First-principles data

When trigonal TaNbCN (space group P31m) is calculated with PET-OMAD-S (machine-learned potential), the cell volume per atom is 11.0 Å3/atom.
When tetragonal KLaSn2O6 (space group P4/mmm) is calculated with PBE0@PBE, the calculated direct gap Eg,dir is 4.394 eV.
We ran HSE06@PBE on hexagonal CsMgBr3 (space group P63/mmc) (on the lattice of CsCdBr3) and found that its calculated energy gap is 5.03 eV.
We ran MACE-MPA-0 (machine-learned potential) on trigonal Pd2CoNi (space group P3m1) and found that its formation energy from the elements is 0.06 eV atom⁻¹.
When cubic AlN (space group F-43m) (at 3 GPa) is calculated with DFT-PBEsol, the cell volume per atom is 10.4 Å3/atom. When AlN (P63mc) at ambient pressure is measured, the volume is 10.43 Å³/atom (diffraction).
When monoclinic PtRu2NiSi4 (space group Pm) is calculated with DFT-PBEsol, the formation energy from the elements is -0.70 eV atom⁻¹.
When rhombohedral ScInGaAlO6 (space group R3) (+3% biaxial strain in the (0001) plane) is calculated with GW (G0W0 from PBE), the calculated direct gap Eg,dir is 4.257 eV.
When wurtzite ZnS (space group P63mc) is calculated with DFT-PBEsol (remark: without LO-TO splitting), the maximum zone-center phonon frequency (no LO-TO splitting) is 336 cm-1. Measurements on ZnS (F-43m) find a highest zone-centre phonon of 278 cm⁻¹ (at 16 K, by Raman scattering).
We ran LDA (VWN) on triclinic Zr2CN (space group P-1) and found that its density of states within about 0.4 eV of the Fermi energy is 0.266 states/eV per atom.
We ran DFT-PBEsol on tetragonal CuMnAs (space group P4/nmm) and found that its density of states within about 0.2 eV of the Fermi energy is 0.286 states/eV per atom and its maximum spin magnetic moment on a single atom is 3.291 μ_B. In the lab, CuMnAs (tetragonal Cu2Sb type, P4/nmm) shows an ordered moment of 3.6 μB (film, for Mn, 300 K, neutron diffraction).
We ran DFT (LDA) on trigonal MgZn2S3 (space group P3m1) and found that its cell volume per atom is 20.1 Å3/atom.
When tetragonal YSc2InN4 (space group I4/mmm) is calculated with DFT-PBEsol, the VRH shear modulus G is 122.2 GPa, the VRH Young's modulus is 301.8 GPa, the C11 is 342.1 GPa, the C12 is 100.2 GPa and the C13 is 120.2 GPa.
When CuInSn (space group P3m1) is calculated with DFT-PBE, the cell volume per atom is 22.1 Å3/atom.
We ran r²SCAN+D3(BJ) on orthorhombic YBa2Cu3O7 (space group Pmmm) and found that its density of states within about 0.4 eV of the Fermi energy is 0.247 states/eV per atom.
When cubic Cs3AlF6 (space group Fm-3m) (+2% uniaxial strain along [111], other dimensions held) is calculated with DFT (r2SCAN), the ΔE vs. the undeformed cell is 1.026 meV per atom and the uniaxial stress σ (positive in tension) is 0.777 GPa.
When hexagonal Ge3C (space group P63mc) is calculated with GFN1-xTB (tight binding) (remark: without LO-TO splitting), the maximum zone-center phonon frequency (no LO-TO splitting) is 530 cm-1.
We ran DFT-PBE on cubic K2NiF6 (space group Fm-3m) and found that its Poisson's ratio (Voigt–Reuss–Hill average) is 0.285, its polycrystalline longitudinal sound velocity is 3.359 km s⁻¹, its isotropic aggregate VS is 1.843 km s⁻¹ and its elastic Debye temperature θD is 244.1 K.
When LiNbO3-type MgSiO3 is calculated with rigid-ion Morse (force field), the lowest optical phonon frequency at Γ (imaginary shown as negative) is 200.6 cm-1.
We ran DFT-PBE on monoclinic WVO4 (space group P21/c) (+1.6% biaxial strain in the (010) plane, other dimensions held) and found that its magnetic moment per atom is 0.42 μ_B/atom.
When 4H-Ag (space group P63/mmc) is calculated with DFT-PBEsol, the cell volume per atom is 16.7 Å3/atom. As measured, it has a volume of 18.04 Å³/atom (diffraction).
We ran B3LYP on cubic ordered Al0.75Ga0.25Sb (space group P-43m) (at 1.5 GPa) and found that its calculated direct gap Eg,dir is 1.827 eV.
We ran DFT-PBEsol on trigonal Cd4SSe2Te (space group P3m1) (P3m1 order with 20% unlike pairs) and found that its ΔE relative to the P3m1 ordered structure (40% unlike pairs) is 0.561 meV per atom.
When NiSi2 (space group Fm-3m) (+0.75% shear strain between [001] and [110]) is calculated with DFT-PBE, the density of states within about 0.2 eV of the Fermi energy is 0.304 states/eV per atom, the ⟨vF⟩ is 6.832 10⁵ m/s, the ΔE vs. the undeformed cell is 0.170 meV per atom and the shear stress τ is 0.553 GPa.
When orthorhombic AuPb4 (space group Ccce) (started as Aea2) is calculated with MS2, the cell volume per atom is 27.8 Å3/atom.
We ran DFT-PBEsol on rhombohedral Ga4Al3As7 (space group R3m) (R3m order with 29% unlike pairs) and found that its formation energy from the elements is -0.36 eV atom⁻¹.
When trigonal SnGeSi4 (space group P3m1) is calculated with DFT-PBE (remark: without LO-TO splitting), the maximum zone-center phonon frequency (no LO-TO splitting) is 466 cm-1.
When triclinic Ge2SnSiO8 (space group P1) is calculated with DFT-PBEsol, the cell volume per atom is 17.1 Å3/atom.
When rhombohedral Li4CoCuIn2 (space group R3m) (+1.5% biaxial strain in the (11-20) plane, other dimensions held) is calculated with DFT-PBEsol, the magnetic moment per atom is 0.05 μ_B/atom.
When a sheet of WMoO6 is calculated with HSEsol (remark: doubtful), the ionization potential (IP) is 9.84 eV.
We ran DFT-PBE on monoclinic TaMoO4 (space group P21/c) (+2.25% shear strain between [001] and [010]) and found that its magnetic moment per atom is 0.49 μ_B/atom.
When hexagonal CsBa2AsBr2 (space group P-6m2) (-0.75% biaxial strain in the (0001) plane) is calculated with DFT-PBE, the length of lattice vector a is 4.683 Å, the lattice parameter c is 13.16 Å, the density ρ is 4.265 g/cm3, the avg. NN distance rNN is 3.430 Å, the shortest As nearest-neighbour distance is 3.268 Å and the distance from arsenic to the furthest atom in its first coordination sphere is 3.268 Å.
We ran RPBE on Pb2RuZrO6 (space group I4/m) (on the lattice of Pb2RuTiO6) and found that its density of states within about 0.2 eV of the Fermi energy is 0.291 states/eV per atom, its near-EF spin polarization is -70.35 % and its maximum spin magnetic moment on a single atom is 1.301 μ_B.